DFT results

Task: estimate the r²SCAN result for TlGaSiO₄ (space group P6₃).
Answer: theoretical E_g^dir 4.59 eV and theoretical E_gap with SO coupling 4.35 eV

Q: What does HSE give for Ca₅PbS₆ (calcium lead sulfide) (space group C2/m)?
A: The theoretical E_g^dir is 3.66 eV, the theoretical E_gap with SO coupling is 3.32 eV and the theoretical smallest same-k valence-to-conduction gap with SOC is 3.57 eV.

Q: What does r2SCAN+rVV10 give for Cs2LaNpS4 (space group P-3m1)?
A: The theoretical E_g^dir is 0.66 eV and the theoretical E_gap with SO coupling is 0.24 eV.

Q: What does HSE give for LuYV₂O₈ (lutetium yttrium vanadium oxide) (space group I4̄m2)?
A: The theoretical E_g^dir is 4.48 eV and the theoretical E_gap with SO coupling is 4.48 eV.

Q: What does HSE give for NiFe₂Br₈ (nickel iron bromide) (space group C2/m)?
A: The theoretical E_g^dir is 2.79 eV.

Task: estimate the HSE result for RaAc₂MnS₅ (radium actinium manganese sulfide) (space group I4/mcm).
Answer: theoretical E_g^dir 2.87 eV and theoretical E_gap with SO coupling 2.60 eV

Task: estimate the HSE result for PbFe2(P2O7)2 (space group P-1).
Answer: theoretical E_g^dir 3.80 eV and theoretical E_gap with SO coupling 3.71 eV

Task: estimate the HSE result for TlNpTaO6 (space group Imma).
Answer: theoretical E_g^dir 3.44 eV

Task: estimate the HSE result for C₁₀H₂₀O₄ (space group P1̄).
Answer: theoretical E_g^dir 7.07 eV and theoretical E_gap with SO coupling 7.01 eV

Task: estimate the r2SCAN+U result for RbNaPuCl₆ (rubidium sodium plutonium chloride) (space group P3̄1c).
Answer: theoretical E_g^dir 1.73 eV and theoretical E_gap with SO coupling 1.64 eV

Task: estimate the HSE result for C₁₀H₁₈MgN₁₂O₆ (space group P1̄).
Answer: theoretical E_g^dir 4.11 eV and theoretical E_gap with SO coupling 4.11 eV

Q: What does HSE give for NaAgO (sodium silver oxide) (space group I4/mmm)?
A: The theoretical E_g^dir is 2.62 eV and the theoretical E_gap with SO coupling is 2.39 eV.

Task: estimate the HSE result for LiCrAs₂O₇ (space group C2).
Answer: theoretical E_g^dir 4.80 eV

Q: What does GW (G₀W₀@r2SCAN) give for RbZn₂(BO₃)Br₂ (space group R32)?
A: The theoretical E_g^dir is 7.07 eV, the quasiparticle weight at the valence band maximum is 0.79, the Z_CBM is 0.86, the theoretical E_gap with SO coupling is 6.75 eV and the theoretical smallest same-k valence-to-conduction gap with SOC is 6.95 eV.
Measurements on it find an optical gap of 5.79 eV (UV absorption edge).

Task: estimate the r2SCAN+rVV10 result for SrAuSbTe₃ (space group P2₁/m).
Answer: theoretical E_g^dir 0.69 eV and theoretical E_gap with SO coupling 0.39 eV

Q: What does r2SCAN+rVV10 give for K8BeZr6Cl20 (space group Fm-3m)?
A: The theoretical E_g^dir is 1.27 eV.

Task: estimate the HSE result for C₁₁H₁₆N₂O₅S (space group P1̄).
Answer: theoretical E_g^dir 3.11 eV and theoretical E_gap with SO coupling 3.04 eV

Task: estimate the HSE result for SrIn₂Se₂S₂ (space group Cccm).
Answer: theoretical E_g^dir 2.99 eV and theoretical E_gap with SO coupling 2.91 eV

Task: estimate the r2SCAN+rVV10 result for C₁₃H₁₄BrNO (space group P1̄).
Answer: theoretical E_g^dir 2.82 eV

Task: estimate the HSE result for C₉H₈Br₂O (space group P2₁/c).
Answer: theoretical E_g^dir 5.00 eV and theoretical E_gap with SO coupling 4.77 eV

Q: What does r2SCAN+rVV10 give for C₁₀H₉Cl₄N₃Pt (space group P2₁/m)?
A: The theoretical E_g^dir is 1.54 eV and the theoretical E_gap with SO coupling is 1.48 eV.

Task: estimate the HSE result for BaSb₂O₆ (barium antimonate) (space group P3̄1m).
Answer: theoretical E_g^dir 4.94 eV, theoretical E_gap with SO coupling 4.83 eV and theoretical smallest same-k valence-to-conduction gap with SOC 4.91 eV

Task: estimate the HSE result for sarrabusite (Pb₅Cu(SeO₃)₄Cl₄).
Answer: theoretical E_g^dir 3.29 eV and theoretical E_gap with SO coupling 3.28 eV

Q: What does HSE give for CoS (cobalt(II) sulfide) (space group P4/m)?
A: The theoretical E_g^dir is 2.54 eV.